DFT results

Calculations on TiSi₃C₄ (Amm2, no. 38) (+2% biaxial strain in the (001) plane) with r2SCAN yield a volume of 11 Å³ per atom.

Calculations on W3Fe (R-3m) with HSE06 yield a volume of 15 Å³ per atom.

Calculations on CaLaIrCu (Amm2, no. 38) with MS1 yield a volume of 24 Å³ per atom.

With HSEsol, we obtain for B₅N₂PAs₂ (R3m, no. 160) a volume of 10 Å³ per atom.

Calculations on GaAlS₃ (R32, no. 155) with LDA yield a volume of 17 Å³ per atom.

Calculations on Ga₂Al₂N₃P (P3m1, no. 156) (+1.6% biaxial strain in the (0001) plane) with HSE06 yield a volume of 13 Å³ per atom.

Calculations on WC-type molybdenum phosphide (+1% biaxial strain in the (0001) plane) with OFR2 yield a volume of 15 Å³ per atom. In experiments on unstrained MoP (P-6m2), the volume is 14.35 Å³/atom (diffraction).

With r2SCAN, we obtain for LaLi₄Ag₂ (I4/mmm, no. 139) a volume of 19 Å³ per atom.